First-principles data

Crystal & Space group & Case & experimental value & Method & Result \\
\hline
Ti2SiGe & C2/m & - & - & GGA-PBE & unit-cell parameter a 8.446 Å; unit-cell edge length b 3.670 Å; cell parameter along the c axis 4.465 Å; density 5.272 g/cc; mean NN distance 2.627 Å; β (conventional cell) 116.6 ° \\
AlGa3O6 & Cm & - & - & GGA-PBE & unit-cell parameter a 12.38 Å; unit-cell edge length b 3.056 Å; cell parameter along the c axis 5.826 Å \\
Ni6Pt2GeSi7 & Pm & Al_Ni (site 6 of 6), 8.33% Al doping & - & GGA-PBE & unit-cell parameter a 5.259 Å; unit-cell edge length b 3.517 Å; cell parameter along the c axis 11.71 Å; avg. dopant–NN distance (10 neighbors) 2.618 Å; ΔV/V (per-atom volumes) 2.330 % \\
NbSi & Fm-3m & - & - & GGA-PBE & unit-cell parameter a 5.145 Å; density 5.901 g/cc; mean NN distance 2.572 Å; mean interatomic distance between silicon and its 6 nearest neighbouring atoms 2.572 Å \\
Sb4S3Se3 & Pmc21 & As_Se (5-fold site), on 1 of 12 sublattice sites & - & PBE+D3(BJ) & unit-cell parameter a 3.913 Å; unit-cell edge length b 11.05 Å; cell parameter along the c axis 11.33 Å; avg. dopant–NN distance (5 neighbors) 2.930 Å; ΔV/V (per-atom volumes) -0.614 % \\
theta-CuAl2 & - & Cd_Al, on 1 of 16 sublattice sites & - & GGA-PBE & unit-cell parameter a 6.108 Å; cell parameter along the c axis 4.903 Å; avg. dopant–NN distance (15 neighbors) 3.008 Å; ΔV/V (per-atom volumes) 1.711 % \\
SbBr3 & R-3 & - & - & r2SCAN+D3(BJ) & unit-cell parameter a 7.172 Å; cell parameter along the c axis 19.16 Å \\
4H-germanium & P63/mmc & Al_Ge (site 2 of 2), on 1 of 32 sublattice sites & - & GGA-PBEsol & unit-cell parameter a 4.011 Å; cell parameter along the c axis 13.19 Å; avg. dopant–NN distance (4 neighbors) 2.454 Å; ΔV/V (per-atom volumes) -0.146 % \\
AlGaAsSb & Pmm2 & Ti_Al, -3% equibiaxial strain parallel to (001), a {001} plane of the underlying tetragonal lattice, Ti doping level 12.5% & - & GGA-PBE & unit-cell parameter a 4.103 Å; unit-cell edge length b 4.110 Å; cell parameter along the c axis 6.185 Å; avg. dopant–NN distance (4 neighbors) 2.599 Å; ΔV/V (per-atom volumes) 0.747 % \\
Zn5Se2Te3 & Cm & - & - & GGA-PBE & unit-cell parameter a 7.351 Å; unit-cell edge length b 4.245 Å; cell parameter along the c axis 17.45 Å \\
2H beta-gallium selenide & - & - & a = 3.759 Å (β (GaS type), β assignment uncertain) & PBE+D3(BJ) & unit-cell parameter a 3.778 Å; cell parameter along the c axis 15.98 Å \\
Sb2STe2 & P3m1 & Cl substituting for S (site 2 of 3), 1 in 9 & - & PBE+D3(BJ) & unit-cell parameter a 4.181 Å; cell parameter along the c axis 28.41 Å; avg. dopant–NN distance (3 neighbors) 2.951 Å; ΔV/V (per-atom volumes) 0.560 % \\
AgSb2AlTe5 & P3m1 & - & - & r2SCAN+rVV10 & unit-cell parameter a 4.194 Å; cell parameter along the c axis 17.05 Å \\
8H-zinc sulfide & - & Cl_S (site 1 of 4), on 1 of 24 sublattice sites & - & GGA-PBE & unit-cell parameter a 3.870 Å; cell parameter along the c axis 25.34 Å; avg. dopant–NN distance (4 neighbors) 2.589 Å; ΔV/V (per-atom volumes) 1.779 % \\
MgZnSn2O6 & R3 & Al substituting for Sn (site 2 of 2), 1 in 8 & - & GGA-PBE & unit-cell parameter a 5.309 Å; cell parameter along the c axis 14.25 Å; avg. dopant–NN distance (6 neighbors) 1.963 Å; ΔV/V (per-atom volumes) -1.900 % \\
Mn2LaGe2 & I4/mmm & Al_Ge, on 1 of 10 sublattice sites & - & GGA-PBEsol & unit-cell parameter a 4.011 Å; cell parameter along the c axis 10.93 Å; avg. dopant–NN distance (4 neighbors) 2.445 Å; ΔV/V (per-atom volumes) 0.642 % \\
Pt5S2Se8 & P1 & - & - & rVV10 & unit-cell parameter a 3.783 Å; unit-cell edge length b 5.146 Å; cell parameter along the c axis 16.49 Å \\
orthorhombic NiTiSi & Pnma & - & a = 6.139 Å (powder, Guinier X-ray diffraction, on the paper's own axes) & GGA-PBEsol & unit-cell parameter a 6.092 Å; unit-cell edge length b 3.624 Å; cell parameter along the c axis 6.953 Å; density 5.825 g/cc; mean NN distance 2.375 Å; minimum interatomic distance 2.283 Å \\
zinc germanium nitride (ZnGeN2) & P3m1 & - & - & GGA-PBEsol & unit-cell parameter a 3.172 Å; cell parameter along the c axis 5.289 Å; density 5.984 g/cc; mean NN distance 1.873 Å; minimum interatomic distance 1.780 Å \\
CrB-type nickel monoboride & - & - & a = 2.925, b = 7.396, c = 2.966 Å (diffraction, on the paper's own axes), density = 7.13 g/cm³ (CrB type) & GGA-PBEsol & unit-cell parameter a 2.894 Å; unit-cell edge length b 7.306 Å; cell parameter along the c axis 2.967 Å; density 7.357 g/cc; mean NN distance 1.934 Å; minimum interatomic distance 1.787 Å \\
B2 LiMg & - & - & - & GGA-PBEsol & unit-cell parameter a 3.409 Å; density 1.309 g/cc; mean NN distance 2.952 Å; minimum interatomic distance 2.952 Å \\
LuRbF4 & R-3m & Ba_Rb, on 1 of 4 sublattice sites & - & GGA-PBEsol & unit-cell parameter a 3.928 Å; cell parameter along the c axis 21.85 Å; avg. dopant–NN distance (6 neighbors) 2.650 Å; ΔV/V (per-atom volumes) 2.337 % \\
Mo3WSe8 & P-6m2 & - & - & PBE+D3(BJ) & unit-cell parameter a 3.279 Å; cell parameter along the c axis 25.48 Å \\
LiBiSn2O6 & R3 & Zn substituting for Bi, 1 in 4 & - & GGA-PBE & unit-cell parameter a 5.469 Å; cell parameter along the c axis 15.45 Å; avg. dopant–NN distance (3 neighbors) 2.026 Å; ΔV/V (per-atom volumes) -5.323 % \\
InPt5P & P4/mmm & Al_In, on 1 of 4 sublattice sites & - & GGA-PBE & unit-cell parameter a 3.981 Å; cell parameter along the c axis 7.035 Å; avg. dopant–NN distance (12 neighbors) 2.813 Å; ΔV/V (per-atom volumes) -1.295 % \\
In2PAs & P-4m2 & - & - & GGA-PBE & unit-cell parameter a 4.291 Å; cell parameter along the c axis 6.080 Å; density 4.976 g/cc; mean NN distance 2.615 Å; mean interatomic distance between indium and its 4 nearest neighbouring atoms 2.630 Å \\
Li2CaGeSO3 & Cm & - & - & GGA-PBEsol & unit-cell parameter a 6.908 Å; unit-cell edge length b 7.114 Å; cell parameter along the c axis 5.212 Å \\
LaB3C3 & R3m & - & - & GGA-PBEsol & unit-cell parameter a 6.136 Å; cell parameter along the c axis 6.314 Å; density 5.017 g/cc; mean NN distance 1.681 Å; mean interatomic distance between lanthanum and its 6 nearest neighbouring atoms 2.638 Å \\
MgGaAlO4 & R3m & Ge_Al, on 1 of 4 sublattice sites & - & GGA-PBE & unit-cell parameter a 3.208 Å; cell parameter along the c axis 25.61 Å; avg. dopant–NN distance (6 neighbors) 2.186 Å; ΔV/V (per-atom volumes) 2.264 % \\
rhombohedral sodium niobate & R3c & - & a = 5.481, c = 13.685 Å (12 K, neutron powder diffraction); NaNbO3 (orthorhombic, Pbcm): density = 4.55 g/cm³ & r²SCAN & unit-cell parameter a 5.487 Å; cell parameter along the c axis 13.77 Å; density 4.547 g/cc; mean NN distance 1.987 Å; minimum interatomic distance 1.886 Å \\
Sn3TiS8 & R-3m & Al_Sn, on 1 of 6 sublattice sites & - & r²SCAN & unit-cell parameter a 7.248 Å; cell parameter along the c axis 17.34 Å; avg. dopant–NN distance (6 neighbors) 2.439 Å; ΔV/V (per-atom volumes) -2.747 % \\
HfSSe & P3m1 & Cl_Se (site 1 of 4), 8.33% Cl doping & - & PBE+D3(BJ) & unit-cell parameter a 3.649 Å; cell parameter along the c axis 23.70 Å; avg. dopant–NN distance (3 neighbors) 2.685 Å; ΔV/V (per-atom volumes) -0.698 % \\